Simulation summary

formula & symmetry & method & calculated smallest direct gap [eV] & expt. \\
\hline
Sb2SeTe2 & R3m & r2SCAN+D3(BJ) & 0.256 & Sb2SeTe2 (alloy, R-3m): band gap = 0.42 eV (98 K, FTIR) \\